Computed values

Ba3FeN3 [P63/m]; r²SCAN+rVV10; calculated Eg (direct) 0.39 eV
Pb₂InTaO₆ [R3, #146]; r²SCANh; calculated Eg (direct) 4.04 eV; calculated energy gap including spin-orbit interaction 3.77 eV; theoretical density 9.71 g/cm3; energy relative to competing phases 35 meV per atom
4H-SnS₂; HSE06+D3; calculated Eg (direct) 2.37 eV; theoretical density 4.64 g/cm3; energy relative to competing phases -81 meV per atom; vs measured: SnS2 (P-3m1): smallest direct gap 2.88 eV (optical measurement); SnS2 (hexagonal, P-3m1): density 4.5 g/cm³
BaAl₂SiS₆ [Cc, #9]; HSE06 hybrid DFT; calculated Eg (direct) 4.28 eV
RbTlBi₂O₄ [P1, #1]; HSE06 hybrid DFT; calculated Eg (direct) 3.03 eV
Rb₃AlP₂ [Ibam, #72]; HSE06 hybrid DFT; calculated Eg (direct) 1.20 eV
Li₂CoH₇ [P4₂nm, #102]; r2SCAN meta-GGA; calculated Eg (direct) 2.84 eV
NaSbSe₂ [P1̄, #2]; r²SCANh; calculated Eg (direct) 1.70 eV; theoretical density 4.71 g/cm3; vs measured: NaSbSe2 (Fm-3m): band gap 1.3 eV (298 K, approximate); NaSbSe2 (β, NaCl type, high-temperature modification, Fm-3m): density 4.73 g/cm³ (X-ray density)